Calculations on YInAlN$_{3}$ (P3m1) with PBE yield a lowest optical phonon frequency at Γ (imaginary shown as negative) of 100.6 cm-1 and a ⟨ε$_{∞}$⟩ of 8.433.
With rev-vdW-DF2, we obtain for HfNb$_{2}$VC$_{4}$ (R3m) (+0.5% biaxial strain in the (0001) plane) a density of states within about 0.2 eV of the Fermi energy of 0.423 states/eV per atom, a strain energy per atom of 1.028 meV per atom and an average in-plane stress (tensile positive) of 2.795 GPa.
With EAM (force field), we obtain for AgCuAl$_{2}$ (P4mm) a volume per atom of 15.6 Å3/atom.
With r²SCAN, we obtain for cubic perovskite calcium stannate (Pm-3m) a volume per atom of 13.0 Å3/atom. As measured, CaSnO3 (Pm-3m) has a volume of 10.97 Å³/atom (diffraction).
With r²SCAN, we obtain for LiPt7 (Fm-3m) a density of states within about 0.2 eV of the Fermi energy of 1.048 states/eV per atom.
With PBEsol, we obtain for zinc-blende ZnS (F-43m) a calculated smallest valence-to-conduction band gap at the same k-point of 2.087 eV. In the lab, ZnS (F-43m) shows a band gap of 3.8 eV (sphalerite, p-type).
With PBE, we obtain for MoRu (R-3m) a density of states within about 0.2 eV of the Fermi energy of 1.009 states/eV per atom and a ⟨v$_{F}$⟩ of 5.732 10⁵ m/s.
With PBEsol, we obtain for wurtzite Si$_{0.5}$Ge$_{0.5}$ (P6$_{3}$mc) a volume per atom of 21.2 Å3/atom.
Calculations on cubic spinel copper chromite with PBE (remark: doubtful) yield a density of states within about 0.4 eV of the Fermi energy of 0.505 states/eV per atom and a spin polarization near E$_{F}$ of 98.75 %.
With LDA, we obtain for ZnSnO$_{2}$ (P4/nmm) an electron band mass of 0.36 m_e.
Calculations on RbCl (Pm-3m) (+2.4% biaxial strain in the (110) plane, other dimensions held) with PBEsol yield an ε$_{s}$ of 9.4. In the lab, unstrained RbCl (Fm-3m) shows a static permittivity of 5.1.
Calculations on ordered Al$_{2}$S$_{1.5}$Se$_{1.5}$ (P2/m) (+1.5% uniaxial strain along [100]) with TASK yield a calculated band gap of 1.65 eV.
Calculations on PbMg$_{4}$SeTe$_{4}$ (R3m) with PBEsol yield a volume per atom of 33.9 Å3/atom.
Calculations on CrN (I4/mmm) (-2.4% uniaxial strain along [110], other dimensions held) with revPBE (remark: doubtful: it includes the strain energy of another functional's geometry) yield a strain energy per atom of 18.08 meV per atom.
With PBEsol, we obtain for Mn$_{2}$CoO$_{3}$ (Immm) (-1.6% biaxial strain in the (001) plane) a density of states within about 0.2 eV of the Fermi energy of 0.561 states/eV per atom, a spin polarization near E$_{F}$ of 4.10 %, a maximum local spin moment of 4.021 μB, a strain energy per atom of 3.466 meV per atom and an average in-plane stress (tensile positive) of -3.354 GPa.
With PBE, we obtain for Ta6AsP5 (P-62m) (+3% uniaxial strain along [0001]) a density of states within about 0.4 eV of the Fermi energy of 0.303 states/eV per atom.
Calculations on Pb$_{2}$NbRuO$_{6}$ (P4/mmm) (-1.5% biaxial strain in the (001) plane) with PBE yield a volume per atom of 12.9 Å3/atom.
Calculations on HfWS$_{5}$ (I4mm) (at 1 GPa) with WC yield a volume per atom of 33.6 Å3/atom.
With optB88-vdW, we obtain for TaCu (C2/m) (+1% biaxial strain in the (010) plane) a volume per atom of 15.4 Å3/atom.
Calculations on TaNbCN (P3m1) (+2.4% uniaxial strain along [0001], other dimensions held) with AM05 yield a density of states within about 0.2 eV of the Fermi energy of 0.548 states/eV per atom and a ⟨v$_{F}$⟩ of 3.605 10⁵ m/s.
With AM05, we obtain for infinite-layer SrCuO$_{2}$ (P4/mmm) a volume per atom of 13.1 Å3/atom.
With r²SCAN, we obtain for KNi2Se2 (I4/mmm) (+2% biaxial strain in the (001) plane) a volume per atom of 20.2 Å3/atom. As measured, unstrained KNi2Se2 (I4/mmm) has a volume of 20.49 Å³/atom (diffraction).
Calculations on MnCoZn$_{12}$ (Cmmm) with PBE yield a volume per atom of 15.1 Å3/atom.
With PBEsol, we obtain for Ni2SiO4 (Fd-3m) (+2.4% biaxial strain in the (111) plane) a maximum local spin moment of 1.559 μB and an average in-plane stress (tensile positive) of 7.716 GPa. Measurements on unstrained Ni2SiO4 (Pnma) find an ordered moment of 2.03 μB (for Ni, 2 K, neutron powder diffraction).